Calculated properties

DFT (LDA) gives Ti<sub>3</sub>Hg (Pm-3m, No. 221) a computed band gap of 0.0 eV.

GLLB-SC predicts that alpha-Cs<sub>3</sub>Sb<sub>2</sub>Cl<sub>9</sub> (P321, No. 150) has a computed band gap of 3.8 eV. As measured, it has an optical gap of 2.86 eV (single crystal, 295 K, UV-vis absorption edge).

DFT (LDA) predicts that Li<sub>4</sub>NiHg<sub>2</sub>Sn (R3m, No. 160) has a computed band gap of 0.0 eV.

PBE0 gives BaCaHf2O6 (Amm2) (on the lattice of BaSrHf2O6) a computed band gap of 6.0 eV.

DFT-HSE06 gives TiSnS4 (Imma) a computed band gap of 0.6 eV.

GW (G0W0 from PBE) predicts that tetragonal chalcocite (Cu<sub>2</sub>S) has a computed band gap of 1.0 eV. In the lab, Cu2S (phase not stated) shows a band gap of 1.2 eV (0 K).

DFT-PBE gives Mo<sub>6</sub>PbSn (Pm-3, No. 200) (keeping the Nb<sub>6</sub>PbSn lattice) a computed band gap of 0.0 eV.

PBE0+D3(BJ)-ATM predicts that AgCuCl<sub>2</sub> (P3m1, No. 156) has a computed band gap of 2.8 eV.

DFT-PBEsol predicts that 6H-SiC (P63mc) (+1.2% biaxial strain in the (11-20) plane) has a computed band gap of 1.8 eV. Experiment gives unstrained SiC (6H, P63mc) a band gap of 3.0 eV (indirect).

HSE06@PBE predicts that Ga<sub>2</sub>B<sub>2</sub>N<sub>3</sub>As (Pmm2, No. 25) has a computed band gap of 2.1 eV.

GW (G0W0 from PBE) predicts that rutile HfO<sub>2</sub> (P4<sub>2</sub>/mnm, No. 136) has a computed band gap of 5.5 eV. In experiments on HfO2 (phase not stated), the band gap is 5.5 eV.

HSE06@PBE gives Al4Te2SeS (Cm) a computed band gap of 1.4 eV.